DFT results

| crystal | symmetry | system | method | remark | result | lab value |
|---|---|---|---|---|---|---|
| Cu2Ga2Te3S | C2 | temperature: 300 | Boltzmann equation in PBEsol | - | mean lattice thermal conductivity at 300 K by the Boltzmann equation in PBEsol 8.24 W/(m K); lattice thermal conductivity in its worst direction at 300 K by the Boltzmann equation in PBEsol 8.08 W/(m K); ratio of the best direction's lattice thermal conductivity to the worst's at 300 K by the Boltzmann equation in PBEsol 1.05; mean width of the phonons, as a share of their frequency, at 300 K by the Boltzmann equation in PBEsol 1.18 %; share of the lattice thermal conductivity that is tunnelling between modes at 300 K by the Boltzmann equation in PBEsol 0.73 % | - |
| cubic S3SeZn4 | No. 215 | temperature: 300 | Boltzmann equation in PBEsol | - | mean lattice thermal conductivity at 300 K by the Boltzmann equation in PBEsol 20.57 W/(m K); lattice thermal conductivity in its worst direction at 300 K by the Boltzmann equation in PBEsol 20.57 W/(m K); ratio of the best direction's lattice thermal conductivity to the worst's at 300 K by the Boltzmann equation in PBEsol 1.00; mean width of the phonons, as a share of their frequency, at 300 K by the Boltzmann equation in PBEsol 1.37 %; share of the lattice thermal conductivity that is tunnelling between modes at 300 K by the Boltzmann equation in PBEsol 1.07 % | - |
| CaGa10O16 | R3m | temperature: 300, grain: 20 | Boltzmann equation in PBEsol | - | mean lattice thermal conductivity at 300 K by the Boltzmann equation in PBEsol 4.64 W/(m K); lattice thermal conductivity in its worst direction at 300 K by the Boltzmann equation in PBEsol 4.11 W/(m K); ratio of the best direction's lattice thermal conductivity to the worst's at 300 K by the Boltzmann equation in PBEsol 1.39; mean width of the phonons, as a share of their frequency, at 300 K by the Boltzmann equation in PBEsol 2.67 %; share of the lattice thermal conductivity that is tunnelling between modes at 300 K by the Boltzmann equation in PBEsol 16.47 %; mean lattice thermal conductivity in grains of 20 nm at 300 K by the Boltzmann equation in PBEsol 2.07 W/(m K) | - |
| tetragonal Ca3SnTe4 | No. 123 | temperature: 300 | Boltzmann equation in PBEsol | - | mean lattice thermal conductivity at 300 K by the Boltzmann equation in PBEsol 4.99 W/(m K); lattice thermal conductivity in its worst direction at 300 K by the Boltzmann equation in PBEsol 3.47 W/(m K); ratio of the best direction's lattice thermal conductivity to the worst's at 300 K by the Boltzmann equation in PBEsol 1.66; mean width of the phonons, as a share of their frequency, at 300 K by the Boltzmann equation in PBEsol 1.98 %; share of the lattice thermal conductivity that is tunnelling between modes at 300 K by the Boltzmann equation in PBEsol 2.60 % | - |
| ilmenite-type MgSnO3 | R-3 | temperature: 300, grain: 20 | Boltzmann equation in PBEsol | - | mean lattice thermal conductivity at 300 K by the Boltzmann equation in PBEsol 12.42 W/(m K); lattice thermal conductivity in its worst direction at 300 K by the Boltzmann equation in PBEsol 11.81 W/(m K); ratio of the best direction's lattice thermal conductivity to the worst's at 300 K by the Boltzmann equation in PBEsol 1.08; mean width of the phonons, as a share of their frequency, at 300 K by the Boltzmann equation in PBEsol 1.40 %; share of the lattice thermal conductivity that is tunnelling between modes at 300 K by the Boltzmann equation in PBEsol 2.00 %; mean lattice thermal conductivity in grains of 20 nm at 300 K by the Boltzmann equation in PBEsol 3.78 W/(m K) | MgSnO3 (phase not stated): thermal conductivity = 0.0808 W/(cm K) (321.7 K, bulk density 5.18 g/cm3, water absorption 0.26%) |
| Cu2GaAlO4 | P-3m1 | temperature: 300 | Boltzmann equation in PBEsol | - | mean lattice thermal conductivity at 300 K by the Boltzmann equation in PBEsol 36.53 W/(m K); lattice thermal conductivity in its worst direction at 300 K by the Boltzmann equation in PBEsol 30.36 W/(m K); ratio of the best direction's lattice thermal conductivity to the worst's at 300 K by the Boltzmann equation in PBEsol 1.61; mean width of the phonons, as a share of their frequency, at 300 K by the Boltzmann equation in PBEsol 1.90 %; share of the lattice thermal conductivity that is tunnelling between modes at 300 K by the Boltzmann equation in PBEsol 1.00 % | - |
| tetragonal HgRb2SnTe4 | No. 121 | temperature: 300 | Boltzmann equation in PBEsol | - | mean lattice thermal conductivity at 300 K by the Boltzmann equation in PBEsol 0.55 W/(m K); lattice thermal conductivity in its worst direction at 300 K by the Boltzmann equation in PBEsol 0.41 W/(m K); ratio of the best direction's lattice thermal conductivity to the worst's at 300 K by the Boltzmann equation in PBEsol 2.02; mean width of the phonons, as a share of their frequency, at 300 K by the Boltzmann equation in PBEsol 4.75 %; share of the lattice thermal conductivity that is tunnelling between modes at 300 K by the Boltzmann equation in PBEsol 14.53 % | - |
| AgZnGaTe3 | C2221 | temperature: 300 | Boltzmann equation in PBEsol | - | mean lattice thermal conductivity at 300 K by the Boltzmann equation in PBEsol 3.62 W/(m K); lattice thermal conductivity in its worst direction at 300 K by the Boltzmann equation in PBEsol 3.11 W/(m K); ratio of the best direction's lattice thermal conductivity to the worst's at 300 K by the Boltzmann equation in PBEsol 1.27; mean width of the phonons, as a share of their frequency, at 300 K by the Boltzmann equation in PBEsol 1.91 %; share of the lattice thermal conductivity that is tunnelling between modes at 300 K by the Boltzmann equation in PBEsol 3.24 % | - |
| Ga2Te5 | I4/m | temperature: 300 | Boltzmann equation in PBEsol | - | mean lattice thermal conductivity at 300 K by the Boltzmann equation in PBEsol 2.43 W/(m K); lattice thermal conductivity in its worst direction at 300 K by the Boltzmann equation in PBEsol 2.11 W/(m K); ratio of the best direction's lattice thermal conductivity to the worst's at 300 K by the Boltzmann equation in PBEsol 1.45; mean width of the phonons, as a share of their frequency, at 300 K by the Boltzmann equation in PBEsol 1.36 %; share of the lattice thermal conductivity that is tunnelling between modes at 300 K by the Boltzmann equation in PBEsol 1.84 % | - |
| clausthalite (lead(II) selenide) | - | temperature: 300 | Boltzmann equation in PBEsol | - | mean lattice thermal conductivity at 300 K by the Boltzmann equation in PBEsol 1.90 W/(m K); lattice thermal conductivity in its worst direction at 300 K by the Boltzmann equation in PBEsol 1.90 W/(m K); ratio of the best direction's lattice thermal conductivity to the worst's at 300 K by the Boltzmann equation in PBEsol 1.00; mean width of the phonons, as a share of their frequency, at 300 K by the Boltzmann equation in PBEsol 7.44 %; share of the lattice thermal conductivity that is tunnelling between modes at 300 K by the Boltzmann equation in PBEsol 5.46 % | thermal conductivity = 1.7 W/(m K) (cubic, single crystal, 300 K) |
| triclinic O4SbTi | No. 2 | temperature: 300 | Boltzmann equation in PBEsol | - | mean lattice thermal conductivity at 300 K by the Boltzmann equation in PBEsol 3.12 W/(m K); lattice thermal conductivity in its worst direction at 300 K by the Boltzmann equation in PBEsol 2.64 W/(m K); ratio of the best direction's lattice thermal conductivity to the worst's at 300 K by the Boltzmann equation in PBEsol 1.42; mean width of the phonons, as a share of their frequency, at 300 K by the Boltzmann equation in PBEsol 3.24 %; share of the lattice thermal conductivity that is tunnelling between modes at 300 K by the Boltzmann equation in PBEsol 22.81 % | - |
| hexagonal Ba3PSb2 | No. 189 | temperature: 300 | Boltzmann equation in PBEsol | - | mean lattice thermal conductivity at 300 K by the Boltzmann equation in PBEsol 1.47 W/(m K); lattice thermal conductivity in its worst direction at 300 K by the Boltzmann equation in PBEsol 1.38 W/(m K); ratio of the best direction's lattice thermal conductivity to the worst's at 300 K by the Boltzmann equation in PBEsol 1.18; mean width of the phonons, as a share of their frequency, at 300 K by the Boltzmann equation in PBEsol 3.18 %; share of the lattice thermal conductivity that is tunnelling between modes at 300 K by the Boltzmann equation in PBEsol 8.04 % | - |
| beta-dimagnesium silicide | - | temperature: 300 | Boltzmann equation in PBEsol | - | mean lattice thermal conductivity at 300 K by the Boltzmann equation in PBEsol 10.60 W/(m K); lattice thermal conductivity in its worst direction at 300 K by the Boltzmann equation in PBEsol 10.60 W/(m K); ratio of the best direction's lattice thermal conductivity to the worst's at 300 K by the Boltzmann equation in PBEsol 1.00; mean width of the phonons, as a share of their frequency, at 300 K by the Boltzmann equation in PBEsol 1.71 %; share of the lattice thermal conductivity that is tunnelling between modes at 300 K by the Boltzmann equation in PBEsol 1.28 % | thermal conductivity = 8.75 W/(m K) (300 K, total thermal conductivity) |
| tetragonal CdMgP4Sn2 | No. 82 | temperature: 300 | Boltzmann equation in PBEsol | - | mean lattice thermal conductivity at 300 K by the Boltzmann equation in PBEsol 12.72 W/(m K); lattice thermal conductivity in its worst direction at 300 K by the Boltzmann equation in PBEsol 12.71 W/(m K); ratio of the best direction's lattice thermal conductivity to the worst's at 300 K by the Boltzmann equation in PBEsol 1.00; mean width of the phonons, as a share of their frequency, at 300 K by the Boltzmann equation in PBEsol 0.62 %; share of the lattice thermal conductivity that is tunnelling between modes at 300 K by the Boltzmann equation in PBEsol 0.42 % | - |
| cubic O8SiTi3 | No. 215 | temperature: 300, grain: 20 | Boltzmann equation in PBEsol | - | mean lattice thermal conductivity at 300 K by the Boltzmann equation in PBEsol 3.82 W/(m K); lattice thermal conductivity in its worst direction at 300 K by the Boltzmann equation in PBEsol 3.82 W/(m K); ratio of the best direction's lattice thermal conductivity to the worst's at 300 K by the Boltzmann equation in PBEsol 1.00; mean width of the phonons, as a share of their frequency, at 300 K by the Boltzmann equation in PBEsol 4.33 %; share of the lattice thermal conductivity that is tunnelling between modes at 300 K by the Boltzmann equation in PBEsol 24.80 %; mean lattice thermal conductivity in grains of 20 nm at 300 K by the Boltzmann equation in PBEsol 3.09 W/(m K) | - |
| tetragonal hafnium orthosilicate | No. 141 | temperature: 300 | Boltzmann equation in PBEsol | - | mean lattice thermal conductivity at 300 K by the Boltzmann equation in PBEsol 19.47 W/(m K); lattice thermal conductivity in its worst direction at 300 K by the Boltzmann equation in PBEsol 18.75 W/(m K); ratio of the best direction's lattice thermal conductivity to the worst's at 300 K by the Boltzmann equation in PBEsol 1.12; mean width of the phonons, as a share of their frequency, at 300 K by the Boltzmann equation in PBEsol 1.08 %; share of the lattice thermal conductivity that is tunnelling between modes at 300 K by the Boltzmann equation in PBEsol 1.66 % | thermal conductivity = 11 W/(m K) (polycrystal, 295 K) |
| wurtzite cadmium(II) sulfide | - | temperature: 300 | Boltzmann equation in PBEsol | - | mean lattice thermal conductivity at 300 K by the Boltzmann equation in PBEsol 12.71 W/(m K); lattice thermal conductivity in its worst direction at 300 K by the Boltzmann equation in PBEsol 12.31 W/(m K); ratio of the best direction's lattice thermal conductivity to the worst's at 300 K by the Boltzmann equation in PBEsol 1.10; mean width of the phonons, as a share of their frequency, at 300 K by the Boltzmann equation in PBEsol 0.78 %; share of the lattice thermal conductivity that is tunnelling between modes at 300 K by the Boltzmann equation in PBEsol 0.33 % | thermal conductivity = 15.91 W/(m K) (298 K) |
| rhombohedral GaS6Sc3 | No. 146 | temperature: 300 | Boltzmann equation in PBEsol | - | mean lattice thermal conductivity at 300 K by the Boltzmann equation in PBEsol 1.73 W/(m K); lattice thermal conductivity in its worst direction at 300 K by the Boltzmann equation in PBEsol 1.62 W/(m K); ratio of the best direction's lattice thermal conductivity to the worst's at 300 K by the Boltzmann equation in PBEsol 1.20; mean width of the phonons, as a share of their frequency, at 300 K by the Boltzmann equation in PBEsol 4.17 %; share of the lattice thermal conductivity that is tunnelling between modes at 300 K by the Boltzmann equation in PBEsol 24.38 % | - |
| calcite-type gallium orthoborate | No. 167 | temperature: 300, grain: 20 | Boltzmann equation in PBEsol | - | mean lattice thermal conductivity at 300 K by the Boltzmann equation in PBEsol 16.07 W/(m K); lattice thermal conductivity in its worst direction at 300 K by the Boltzmann equation in PBEsol 15.86 W/(m K); ratio of the best direction's lattice thermal conductivity to the worst's at 300 K by the Boltzmann equation in PBEsol 1.04; mean width of the phonons, as a share of their frequency, at 300 K by the Boltzmann equation in PBEsol 1.20 %; share of the lattice thermal conductivity that is tunnelling between modes at 300 K by the Boltzmann equation in PBEsol 2.00 %; mean lattice thermal conductivity in grains of 20 nm at 300 K by the Boltzmann equation in PBEsol 6.49 W/(m K) | - |
| 9R-barium metagermanate | - | temperature: 300 | Boltzmann equation in PBEsol | - | mean lattice thermal conductivity at 300 K by the Boltzmann equation in PBEsol 3.48 W/(m K); lattice thermal conductivity in its worst direction at 300 K by the Boltzmann equation in PBEsol 3.28 W/(m K); ratio of the best direction's lattice thermal conductivity to the worst's at 300 K by the Boltzmann equation in PBEsol 1.09; mean width of the phonons, as a share of their frequency, at 300 K by the Boltzmann equation in PBEsol 2.70 %; share of the lattice thermal conductivity that is tunnelling between modes at 300 K by the Boltzmann equation in PBEsol 11.38 % | - |
| TlSe-type thallium indium telluride | - | temperature: 300 | Boltzmann equation in PBEsol | - | mean lattice thermal conductivity at 300 K by the Boltzmann equation in PBEsol 0.46 W/(m K); lattice thermal conductivity in its worst direction at 300 K by the Boltzmann equation in PBEsol 0.27 W/(m K); ratio of the best direction's lattice thermal conductivity to the worst's at 300 K by the Boltzmann equation in PBEsol 3.14; mean width of the phonons, as a share of their frequency, at 300 K by the Boltzmann equation in PBEsol 7.60 %; share of the lattice thermal conductivity that is tunnelling between modes at 300 K by the Boltzmann equation in PBEsol 14.00 % | thermal conductivity = 0.46 W/(m K) (303 K, lattice part) |
| monoclinic Ag2Ga2STe3 | No. 5 | temperature: 300 | Boltzmann equation in PBEsol | - | mean lattice thermal conductivity at 300 K by the Boltzmann equation in PBEsol 1.25 W/(m K); lattice thermal conductivity in its worst direction at 300 K by the Boltzmann equation in PBEsol 1.06 W/(m K); ratio of the best direction's lattice thermal conductivity to the worst's at 300 K by the Boltzmann equation in PBEsol 1.31; mean width of the phonons, as a share of their frequency, at 300 K by the Boltzmann equation in PBEsol 3.32 %; share of the lattice thermal conductivity that is tunnelling between modes at 300 K by the Boltzmann equation in PBEsol 5.85 % | - |
| tetragonal Ag2GeTe4Zn | No. 82 | temperature: 300 | Boltzmann equation in PBEsol | without scattering by electrons | mean lattice thermal conductivity at 300 K by the Boltzmann equation in PBEsol 2.03 W/(m K); lattice thermal conductivity in its worst direction at 300 K by the Boltzmann equation in PBEsol 2.00 W/(m K); ratio of the best direction's lattice thermal conductivity to the worst's at 300 K by the Boltzmann equation in PBEsol 1.02 | - |
| cubic Cu6GdIO8 | No. 225 | temperature: 300 | Boltzmann equation in PBEsol | without scattering by electrons or spins; metallic, and in good metals electrons carry most of the heat; the lattice part leaves out scattering by electrons, so may be too high | mean lattice thermal conductivity at 300 K by the Boltzmann equation in PBEsol 11.22 W/(m K); lattice thermal conductivity in its worst direction at 300 K by the Boltzmann equation in PBEsol 11.22 W/(m K); ratio of the best direction's lattice thermal conductivity to the worst's at 300 K by the Boltzmann equation in PBEsol 1.00 | - |
| orthorhombic Ge3Ru2 | No. 60 | temperature: 300 | Boltzmann equation in PBEsol | - | mean lattice thermal conductivity at 300 K by the Boltzmann equation in PBEsol 2.64 W/(m K); lattice thermal conductivity in its worst direction at 300 K by the Boltzmann equation in PBEsol 2.36 W/(m K); ratio of the best direction's lattice thermal conductivity to the worst's at 300 K by the Boltzmann equation in PBEsol 1.19; mean width of the phonons, as a share of their frequency, at 300 K by the Boltzmann equation in PBEsol 1.58 %; share of the lattice thermal conductivity that is tunnelling between modes at 300 K by the Boltzmann equation in PBEsol 21.75 % | - |
| orthorhombic tantalum(V) oxide | No. 59 | temperature: 300, grain: 20 | Boltzmann equation in PBEsol | - | mean lattice thermal conductivity at 300 K by the Boltzmann equation in PBEsol 9.66 W/(m K); lattice thermal conductivity in its worst direction at 300 K by the Boltzmann equation in PBEsol 4.25 W/(m K); ratio of the best direction's lattice thermal conductivity to the worst's at 300 K by the Boltzmann equation in PBEsol 3.84; mean width of the phonons, as a share of their frequency, at 300 K by the Boltzmann equation in PBEsol 3.22 %; share of the lattice thermal conductivity that is tunnelling between modes at 300 K by the Boltzmann equation in PBEsol 5.90 %; mean lattice thermal conductivity in grains of 20 nm at 300 K by the Boltzmann equation in PBEsol 6.02 W/(m K) | Ta2O5 (phase not stated): thermal conductivity = 0.12 W/(m K) (cross-plane, 0.5-2.0 um sputtered film on silicon) |
| monoclinic calcium gallogermanate | No. 5 | temperature: 300 | Boltzmann equation in PBEsol | - | mean lattice thermal conductivity at 300 K by the Boltzmann equation in PBEsol 1.21 W/(m K); lattice thermal conductivity in its worst direction at 300 K by the Boltzmann equation in PBEsol 1.07 W/(m K); ratio of the best direction's lattice thermal conductivity to the worst's at 300 K by the Boltzmann equation in PBEsol 1.31; mean width of the phonons, as a share of their frequency, at 300 K by the Boltzmann equation in PBEsol 6.55 %; share of the lattice thermal conductivity that is tunnelling between modes at 300 K by the Boltzmann equation in PBEsol 62.98 % | - |
| cubic Al7InSb8 | No. 216 | temperature: 300 | Boltzmann equation in PBEsol | - | mean lattice thermal conductivity at 300 K by the Boltzmann equation in PBEsol 20.49 W/(m K); lattice thermal conductivity in its worst direction at 300 K by the Boltzmann equation in PBEsol 20.49 W/(m K); ratio of the best direction's lattice thermal conductivity to the worst's at 300 K by the Boltzmann equation in PBEsol 1.00; mean width of the phonons, as a share of their frequency, at 300 K by the Boltzmann equation in PBEsol 0.38 % | - |
| cubic OsSn | No. 198 | temperature: 300 | Boltzmann equation in PBEsol | - | mean lattice thermal conductivity at 300 K by the Boltzmann equation in PBEsol 2.49 W/(m K); lattice thermal conductivity in its worst direction at 300 K by the Boltzmann equation in PBEsol 2.49 W/(m K); ratio of the best direction's lattice thermal conductivity to the worst's at 300 K by the Boltzmann equation in PBEsol 1.00; mean width of the phonons, as a share of their frequency, at 300 K by the Boltzmann equation in PBEsol 1.96 %; share of the lattice thermal conductivity that is tunnelling between modes at 300 K by the Boltzmann equation in PBEsol 5.29 % | - |
| half-Heusler PdSnTi | No. 216 | temperature: 300 | Boltzmann equation in PBEsol | - | mean lattice thermal conductivity at 300 K by the Boltzmann equation in PBEsol 15.87 W/(m K); lattice thermal conductivity in its worst direction at 300 K by the Boltzmann equation in PBEsol 15.87 W/(m K); ratio of the best direction's lattice thermal conductivity to the worst's at 300 K by the Boltzmann equation in PBEsol 1.00; mean width of the phonons, as a share of their frequency, at 300 K by the Boltzmann equation in PBEsol 0.63 %; share of the lattice thermal conductivity that is tunnelling between modes at 300 K by the Boltzmann equation in PBEsol 0.47 % | - |
| chalcopyrite zinc silicon diarsenide | No. 122 | temperature: 300 | Boltzmann equation in PBEsol | - | mean lattice thermal conductivity at 300 K by the Boltzmann equation in PBEsol 19.28 W/(m K); lattice thermal conductivity in its worst direction at 300 K by the Boltzmann equation in PBEsol 17.52 W/(m K); ratio of the best direction's lattice thermal conductivity to the worst's at 300 K by the Boltzmann equation in PBEsol 1.15; mean width of the phonons, as a share of their frequency, at 300 K by the Boltzmann equation in PBEsol 0.52 %; share of the lattice thermal conductivity that is tunnelling between modes at 300 K by the Boltzmann equation in PBEsol 0.82 % | thermal conductivity = 0.14 W/(cm K) (300 K) |
| orthorhombic copper cadmium germanium sulfide | - | temperature: 300 | Boltzmann equation in PBEsol | - | mean lattice thermal conductivity at 300 K by the Boltzmann equation in PBEsol 5.25 W/(m K); lattice thermal conductivity in its worst direction at 300 K by the Boltzmann equation in PBEsol 4.55 W/(m K); ratio of the best direction's lattice thermal conductivity to the worst's at 300 K by the Boltzmann equation in PBEsol 1.28; mean width of the phonons, as a share of their frequency, at 300 K by the Boltzmann equation in PBEsol 1.91 %; share of the lattice thermal conductivity that is tunnelling between modes at 300 K by the Boltzmann equation in PBEsol 2.07 % | - |